DFT results

[r²SCAN+D4] triclinic Ga2SiBr6 (space group #2): computed band gap = 3.30 eV
[HSE] orthorhombic BN (space group #42): computed band gap = 4.99 eV; vs experiment: BN (hexagonal (α-BN), P63/mmc): band gap 6.0 eV (approximate)
[HSE] LaLuO3 (space group Pnma): computed band gap = 6.37 eV; vs experiment: optical gap 5.6 eV (at an unstated temperature, on a single crystal)
[HSE] tetragonal Ac2TeSeF2 (space group #129): computed band gap = 1.61 eV
[HSE] tetragonal VCsF4 (space group #123): computed band gap = 3.34 eV
[r²SCANh] Bi2CuO2Br3 (space group Imm2): computed band gap = 0.50 eV
[r²SCAN+rVV10] Ba2CaMoO6 (space group Fm-3m): computed band gap = 2.50 eV
[GGA-PBE] cubic Mg3Ca (space group #221), nonmagnetic calculation: computed band gap = 0.00 eV
[r²SCAN] orthorhombic CsAsTeO6 (space group #74): computed band gap = 0.85 eV
[HSE] monoclinic BeBaSi2O6 (space group #4): computed band gap = 7.08 eV
[HSE] rhombohedral BiNaO3 (space group #161): computed band gap = 1.40 eV; vs experiment: BiNaO3 (R-3): band gap 2.6 eV
[r²SCANh] monoclinic Lu3Ta2O10H (space group #7): computed band gap = 5.28 eV
[optB86b-vdW] P2OSI6 (space group P1): computed band gap = 1.27 eV
[HSE] rhombohedral InDyS3 (space group #155) (remark: 4f levels left out): computed band gap = 2.23 eV
[r²SCAN] RbAlF4 (space group P4/mmm): computed band gap = 8.06 eV
[HSE] rhombohedral ScNa2RbF6 (space group #161): computed band gap = 8.71 eV